Simulation summary

crystal & space group & experiment & functional & theoretical band gap [eV] \\
\hline
CaIn2O4 & Pnma, No. 62 & band gap 3.88 eV (orthorhombic, powder, diffuse reflectance) & HSE06 hybrid DFT & 3.5 \\